PBEsol gives NaAuC2N2 [R-3] (remark: doubtful) a hole mass (harmonic mean over directions) of 0.325 m_e.

PET-OMat-S (machine-learned potential) predicts that Ga [Im-3m] has a volume of 19.3 Å³/atom. Experimentally, Ga (Cmcm) has a volume of 18.63 Å³/atom (220 K, diffraction).

PBE gives CrFeNi2 [Pmmm] (-1.6% biaxial strain in the (001) plane) a volume of 11.1 Å³/atom.

SevenNet-l3i5 (machine-learned potential) predicts that Mg2CdZn2O5 [R3m] (ordering with R3m symmetry, 30% of pairs unlike) has a formation energy of -1.79 eV/atom.

PBE+D3 predicts that CsBaI3 [Pm-3m] (remark: doubtful) has a hole mass (harmonic mean over directions) of 1.531 m_e.

rVV10 gives WCr3O12 [Pm] a density of 4.532 g/cm³, a mean distance to the nearest neighbour of 1.689 Å, a lattice constant a of 4.110 Å, a lattice constant b of 3.524 Å, a lattice constant c of 13.45 Å and a β of the conventional cell of 90.24 °.

PBE gives Ta2WMo3C6 [Cm] (uniaxial [001] strain of +1.5%) a volume of 10.8 Å³/atom.

r2SCAN predicts that GeBi2Se2Te2 [Imm2] has a formation energy of -0.15 eV/atom.

HSEsol predicts that VCl [Fm-3m] (remark: not the ground state) has a computed band gap of 0.00 eV.

PBEsol predicts that ScNbMo2Fe2 [Imm2] (uniaxial [010] strain of +1%) has a longest distance from Nb to its first shell of neighbours of 3.145 Å and a mean transverse strain of -0.280 %.

HSE06 gives HfZrTi2O8 [Pm] a computed smallest direct gap of 5.164 eV.

LDA gives Ru3NiSi4 [Pm] ((100) in-plane biaxial strain of -3.6%) a density of states within about 0.2 eV of the Fermi level of 0.372 states/eV per atom.